Calculated properties

At the MACE-MPA-0 (machine-learned potential) level, orthorhombic NbRuO₄ [Cmmm, #65] shows a B_0 of 203 GPa.
According to DFT-PBE, rhombohedral Tl₃SbS₃ [R3m, #160] has a minimum optical phonon frequency ω_min at the Γ point (imaginary modes negative) of 27.89 cm^-1, a one-third of the trace of the high-frequency dielectric tensor of 8.707 and a zero-frequency electronic refractive index (directional average) of 2.951.
According to DFT-PBEsol, In2GaYN4 [Pm] (+2% uniaxial strain along [001], other dimensions held) has an E_strain of 3.748 meV per atom and a stress along the uniaxial loading direction (positive for tension) of 4.442 GPa.
At the revPBE level, calcite-type ScBO3 [R-3c] shows a directional harmonic mean hole mass ⟨1/m_h*⟩⁻¹ of 1.775 m_e.
At the DFT-PBE level, monoclinic ordered Ta₀.₅Nb₀.₅Al₃ [C2/m, #12] (C2/m order with 83% unlike pairs) shows a DOS within ~0.4 eV of E_F of 0.162 states/eV per atom.
According to non-SCC DFTB (tight binding), triclinic SiO₂ [P1, #1] (-1% biaxial strain in the (001) plane) has a volume of 16.0 Å³/atom. Measurements on unstrained SiO2 (P1) find a volume of 14.74 Å³/atom (diffraction).
At the DFT-PBEsol level, tetragonal Sn₂SrPbO₆ [P4/mmm, #123] (remark: doubtful) shows a directional harmonic mean hole mass ⟨1/m_h*⟩⁻¹ of 1.260 m_e.
According to DFT-PBEsol, tetragonal ordered Hf₀.₅Zr₀.₅O₂ [P4̄m2, #115] (+2.4% uniaxial strain along [001]) has a minimum optical phonon frequency ω_min at the Γ point (imaginary modes negative) of 79.46 cm^-1 and a one-third of the trace of the high-frequency dielectric tensor of 5.313.
At the DFT-HSE06 level, cubic Os₂In₂O₇ [Fd3̄m, #227] (on the lattice of Bi2Os2O7) shows a largest atomic spin magnetic moment of 1.690 μB.
According to DFT-PBEsol, tetragonal ZrSrS₂F₂ [P4mm, #99] has a volume of 15.9 Å³/atom.
At the DFT-PBE level, tetragonal Sn₂LaKO₆ [P4/mmm, #123] (remark: doubtful) shows a directional harmonic mean hole mass ⟨1/m_h*⟩⁻¹ of 2.215 m_e.
At the DFT-r2SCAN level, Na3Sb [Pmm2] (+2.4% uniaxial strain along [010], other dimensions held) shows a stress along the uniaxial loading direction (positive for tension) of 1.212 GPa.
According to DFT-PBE, orthorhombic ordered In₀.₆Al₀.₄As₀.₄Sb₀.₆ [Imm2, #44] (-2% uniaxial strain along [001]) has a lattice parameter along the a axis of 4.466 Å, a b-axis lattice constant of 4.485 Å, a lattice parameter c of 30.80 Å, a mass per unit volume of 4.917 g/cm³, an avg. NN distance r_NN of 2.667 Å and a distance from indium to the closest atom in its first coordination shell of 2.690 Å.
At the DFT-PBEsol level, rhombohedral ordered Mg₀.₆Zn₀.₄O [R3̄m, #166] (-3% uniaxial strain along [1-100]) shows an E_strain of 7.286 meV per atom and a stress along the uniaxial loading direction (positive for tension) of -8.277 GPa.
According to DFT-PBEsol, trigonal ordered Cd₀.₅Hg₀.₅S₀.₅Se₀.₅ [P3m1, #156] (+1.6% uniaxial strain along [0001], other dimensions held) has a minimum optical phonon frequency ω_min at the Γ point (imaginary modes negative) of 28.19 cm^-1.
According to DFT (LDA), hexagonal InHfZrC [P6̄m2, #187] has a calculated energy gap of 0.00 eV.
At the BLYP level, B6As [R-3m] shows a volume of 9.8 Å³/atom.
According to DFT (LDA), monoclinic ordered TiSnS₂.₅Se₁.₅ [Pm, #6] (-2.4% uniaxial strain along [100]) has a DOS within ~0.4 eV of E_F of 0.301 states/eV per atom.
According to HSE06@PBE, trigonal GaB₃N₃P [P3m1, #156] has a calculated minimum direct band gap of 1.024 eV.
At the PET-MAD-S 1.6 (machine-learned potential) level, ZrTaC2 [P4/mmm] shows a minimum optical phonon frequency ω_min at the Γ point (imaginary modes negative) of 155.5 cm^-1.
At the DFT-PBE level, zincblende ZnS (-2.4% uniaxial strain along [110]) shows an E_strain of 3.359 meV per atom and a stress along the uniaxial loading direction (positive for tension) of -2.220 GPa.
According to LAK, tetragonal NiPd₂PtGe₂ [P4̄m2, #115] has a volume of 15.5 Å³/atom.
According to GFN1-xTB (tight binding), trigonal Ge₃C [P3m1, #156] (at 4 GPa) has a DOS within ~0.2 eV of E_F of 0.083 states/eV per atom.
At the WC level, rhombohedral ordered Cs₀.₅Li₀.₅Cl₀.₅Br₀.₅ [R3m, #160] shows a directional harmonic mean hole mass ⟨1/m_h*⟩⁻¹ of 1.421 m_e, an elastic constant C11 of 16.27 GPa, an elastic constant C12 of 19.28 GPa, an elastic constant C13 of 14.51 GPa and an elastic constant C33 of 43.70 GPa.
At the PBE+D3(BJ) level, monoclinic AlGa₅P₅As [Cm, #8] shows a directional harmonic mean hole mass ⟨1/m_h*⟩⁻¹ of 0.242 m_e.
At the DFT-PBEsol level, triclinic K₂Si₄O₉ [P1̄, #2] (-0.8% uniaxial strain along [100]) shows an E_strain of 0.294 meV per atom and a stress along the uniaxial loading direction (positive for tension) of -0.469 GPa.
According to TPSS, orthorhombic SnH₄ [Cmcm, #63] has a calculated energy gap of 0.00 eV.
According to MACE-MPA-0 (machine-learned potential), cubic NbPbBaKO₆ [F4̄3m, #216] has a formation enthalpy of -2.23 eV atom⁻¹.
According to PW91, trigonal ordered In₀.₅Al₀.₅N [P3m1, #156] has a volume of 13.2 Å³/atom.
At the PET-MAD-S 1.6 (machine-learned potential) level, trigonal ordered Sn₀.₁₂₅Si₀.₈₇₅ [P3m1, #156] (-2% biaxial strain in the (0001) plane) shows a volume of 21.1 Å³/atom.
According to vdW-DF2, an atomically thin sheet of ordered Sc₂S₁.₅Se₁.₅ has an electron affinity (EA) of 5.05 eV.
At the revTPSS level, monoclinic ordered PbS₀.₅Se₀.₂₅Te₀.₂₅ [Pm, #6] (remark: doubtful) shows a directional harmonic mean hole mass ⟨1/m_h*⟩⁻¹ of 0.388 m_e.